First-principles data

Task: estimate the DFT-PBEsol result for tetragonal Ga$_{2}$AlPAs$_{2}$ (No. 119).
Answer: elastic constant C13 54.35 GPa, elastic constant C33 116.9 GPa, elastic constant C44 55.92 GPa, Poisson's ratio (Hill average) 0.253, Vickers hardness (empirical estimate) 6.706 GPa and longitudinal speed of sound in a polycrystal 5.527 km/s

Task: estimate the DFT-PBEsol result for tetragonal scandium orthotantalate (No. 119).
Answer: elastic constant C13 124.0 GPa, elastic constant C33 189.0 GPa, elastic constant C44 32.71 GPa and Poisson's ratio (Hill average) 0.358

Experiment gives ScAlO3 (perovskite, Pnma) a longitudinal speed of sound of 10.08 km/s (isotropic aggregate value) and a transverse speed of sound of 5.72 km/s (isotropic aggregate).
Task: estimate the DFT-PBE result for ScAlO3 (R3c).
Answer: elastic constant C13 91.12 GPa, elastic constant C33 249.8 GPa, elastic constant C44 95.61 GPa, Poisson's ratio (Hill average) 0.269, longitudinal speed of sound in a polycrystal 8.859 km/s and transverse speed of sound in a polycrystal 4.979 km/s

Q: What does DFT-PBEsol give for rhombohedral Ga$_{2}$CS (No. 160)?
A: The elastic constant C13 is 39.99 GPa, the elastic constant C33 is 157.7 GPa, the elastic constant C44 is 35.75 GPa, the Poisson's ratio (Hill average) is 0.266, the longitudinal speed of sound in a polycrystal is 6.015 km/s and the transverse speed of sound in a polycrystal is 3.397 km/s.

Task: estimate the DFT-PBEsol result for tetragonal ordered RuGa$_{0.5}$Al$_{0.5}$ (No. 123).
Answer: elastic constant C13 170.0 GPa, elastic constant C33 336.4 GPa, elastic constant C44 135.3 GPa, Poisson's ratio (Hill average) 0.288, longitudinal speed of sound in a polycrystal 6.329 km/s and transverse speed of sound in a polycrystal 3.456 km/s

Q: What does DFT-PBEsol give for tetragonal Ti$_{2}$MnCo (No. 123)?
A: The elastic constant C13 is 112.0 GPa, the elastic constant C33 is 366.1 GPa, the elastic constant C44 is 61.33 GPa, the Poisson's ratio (Hill average) is 0.319, the longitudinal speed of sound in a polycrystal is 6.678 km/s and the transverse speed of sound in a polycrystal is 3.443 km/s.

Q: What does DFT-PBE give for trigonal SnSi$_{5}$C$_{6}$ (No. 156)?
A: The elastic constant C13 is 49.80 GPa, the elastic constant C33 is 484.4 GPa and the elastic constant C44 is 136.4 GPa.

Q: What does DFT-PBE give for rhombohedral CdZn$_{4}$S$_{4}$Se (No. 160)?
A: The elastic constant C13 is 37.18 GPa, the elastic constant C33 is 123.2 GPa and the elastic constant C44 is 21.94 GPa.

Q: What does DFT-PBE give for Li4BaN2 (I41/amd)?
A: The elastic constant C13 is 23.07 GPa, the elastic constant C33 is 119.3 GPa and the elastic constant C44 is 9.02 GPa.

Q: What does DFT-PBEsol give for tetragonal InAl$_{2}$PAs$_{2}$ (No. 119)?
A: The elastic constant C13 is 54.76 GPa, the elastic constant C33 is 99.67 GPa, the elastic constant C44 is 46.03 GPa, the Poisson's ratio (Hill average) is 0.284, the Vickers hardness (empirical estimate) is 5.404 GPa and the longitudinal speed of sound in a polycrystal is 5.378 km/s.

Q: What does DFT-PBE give for trigonal InGaAlP$_{3}$ (No. 156)?
A: The elastic constant C13 is 36.27 GPa, the elastic constant C33 is 148.3 GPa and the elastic constant C44 is 36.70 GPa.

Q: What does DFT-PBEsol give for rhombohedral Ga$_{4}$Al$_{3}$PAs$_{6}$ (No. 160)?
A: The elastic constant C13 is 35.97 GPa, the elastic constant C33 is 145.8 GPa, the elastic constant C44 is 37.38 GPa, the Poisson's ratio (Hill average) is 0.255 and the Vickers hardness (empirical estimate) is 6.410 GPa.

Task: estimate the DFT-PBEsol result for Li2BaSrF6 (P4/mmm).
Answer: elastic constant C13 46.20 GPa, elastic constant C33 147.9 GPa and elastic constant C44 48.00 GPa

Task: estimate the DFT-PBEsol result for tetragonal RhCoAl$_{2}$ (No. 123).
Answer: elastic constant C13 135.7 GPa, elastic constant C33 344.6 GPa, elastic constant C44 132.7 GPa, largest spin moment on one atom 0.200 μB and Poisson's ratio (Hill average) 0.260

Task: estimate the DFT-PBE result for trigonal Mg$_{2}$CdZnS$_{4}$ (No. 156).
Answer: elastic constant C13 38.91 GPa, elastic constant C33 97.07 GPa and elastic constant C44 17.51 GPa

Task: estimate the DFT-PBE result for trigonal InGa$_{5}$P$_{5}$As (No. 156).
Answer: elastic constant C13 32.40 GPa, elastic constant C33 149.6 GPa and elastic constant C44 39.46 GPa

Experimentally, BiMnO3 (monoclinic perovskite, C2) has an ordered moment of 3.2 μB (for Mn, 20 K, neutron powder diffraction).
Task: estimate the DFT-PBEsol result for rhombohedral bismuth manganese trioxide (No. 161).
Answer: elastic constant C13 78.01 GPa, elastic constant C33 156.7 GPa, elastic constant C44 54.60 GPa and largest spin moment on one atom 3.239 μB

Q: What does DFT-PBEsol give for ScInAlN3 (P3m1)?
A: The elastic constant C13 is 99.82 GPa, the elastic constant C33 is 439.1 GPa, the elastic constant C44 is 112.4 GPa, the Poisson's ratio (Hill average) is 0.251, the longitudinal speed of sound in a polycrystal is 8.044 km/s and the transverse speed of sound in a polycrystal is 4.639 km/s.

Q: What does DFT (LDA) give for tetragonal B$_{2}$PN (No. 115)?
A: The elastic constant C13 is 123.6 GPa, the elastic constant C33 is 524.7 GPa, the elastic constant C44 is 257.8 GPa, the Poisson's ratio (Hill average) is 0.147 and the Vickers hardness (empirical estimate) is 33.61 GPa.

When TiZrCN (alloy, Fm-3m) is measured, the Poisson's ratio is 0.21 (sound velocity).
Task: estimate the DFT-PBEsol result for tetragonal TiZrCN (No. 123).
Answer: elastic constant C13 112.0 GPa, elastic constant C33 610.9 GPa, elastic constant C44 173.3 GPa, Poisson's ratio (Hill average) 0.209, longitudinal speed of sound in a polycrystal 9.049 km/s and transverse speed of sound in a polycrystal 5.491 km/s

Q: What does DFT-PBEsol give for trigonal TaNbN (No. 156)?
A: The elastic constant C13 is 202.0 GPa, the elastic constant C33 is 445.4 GPa, the elastic constant C44 is 116.7 GPa, the Poisson's ratio (Hill average) is 0.294, the longitudinal speed of sound in a polycrystal is 6.072 km/s and the transverse speed of sound in a polycrystal is 3.279 km/s.

Q: What does DFT-PBEsol give for tetragonal TiNbRu$_{2}$ (No. 123)?
A: The elastic constant C13 is 195.6 GPa, the elastic constant C33 is 342.8 GPa and the elastic constant C44 is 92.94 GPa.

Q: What does DFT-PBE give for tetragonal ordered Ta$_{0.5}$Nb$_{0.5}$Ru (No. 123)?
A: The elastic constant C13 is 177.4 GPa, the elastic constant C33 is 334.5 GPa and the elastic constant C44 is 73.49 GPa.

Q: What does DFT-PBEsol give for tetragonal ordered Ta$_{0.5}$Nb$_{0.5}$C (No. 123)?
A: The elastic constant C13 is 105.7 GPa, the elastic constant C33 is 804.0 GPa and the elastic constant C44 is 192.4 GPa.

Q: What does DFT (LDA) give for rhombohedral PbCdSSe (No. 160)?
A: The elastic constant C13 is 45.63 GPa, the elastic constant C33 is 124.5 GPa, the elastic constant C44 is 19.88 GPa, the Poisson's ratio (Hill average) is 0.350, the longitudinal speed of sound in a polycrystal is 3.528 km/s and the transverse speed of sound in a polycrystal is 1.694 km/s.

Task: estimate the DFT-PBE result for trigonal CdZn$_{3}$S$_{2}$Se$_{2}$ (No. 156).
Answer: elastic constant C13 35.39 GPa, elastic constant C33 111.8 GPa and elastic constant C44 20.74 GPa

Task: estimate the DFT-PBEsol result for tetragonal PtNiGeSi (No. 99).
Answer: elastic constant C13 127.0 GPa, elastic constant C33 343.2 GPa, elastic constant C44 75.03 GPa and Poisson's ratio (Hill average) 0.350

Task: estimate the DFT-PBEsol result for tetragonal V$_{2}$CrFe (No. 123).
Answer: elastic constant C13 132.6 GPa, elastic constant C33 463.1 GPa, elastic constant C44 66.50 GPa, Poisson's ratio (Hill average) 0.325, longitudinal speed of sound in a polycrystal 7.075 km/s and transverse speed of sound in a polycrystal 3.600 km/s

Task: estimate the DFT-PBEsol result for trigonal AuCdSn$_{2}$ (No. 164).
Answer: elastic constant C13 42.70 GPa, elastic constant C33 108.8 GPa, elastic constant C44 17.94 GPa, Poisson's ratio (Hill average) 0.370, longitudinal speed of sound in a polycrystal 3.058 km/s and transverse speed of sound in a polycrystal 1.390 km/s

Q: What does PBE+D4 give for rhombohedral ordered Li$_{2}$S$_{0.5}$Se$_{0.5}$ (No. 166)?
A: The elastic constant C13 is 17.60 GPa, the elastic constant C33 is 79.31 GPa, the elastic constant C44 is 30.64 GPa, the Poisson's ratio (Hill average) is 0.185, the longitudinal speed of sound in a polycrystal is 5.809 km/s and the transverse speed of sound in a polycrystal is 3.612 km/s.

Q: What does DFT (LDA) give for rhombohedral ScGeBiTe$_{4}$ (No. 160)?
A: The elastic constant C13 is 27.60 GPa, the elastic constant C33 is 67.66 GPa, the elastic constant C44 is 31.01 GPa and the Poisson's ratio (Hill average) is 0.243.

Q: What does PBE+D3(BJ) give for trigonal ordered GaTe$_{0.25}$Se$_{0.75}$ (No. 156)?
A: The elastic constant C13 is 10.69 GPa, the elastic constant C33 is 38.39 GPa and the elastic constant C44 is 9.62 GPa.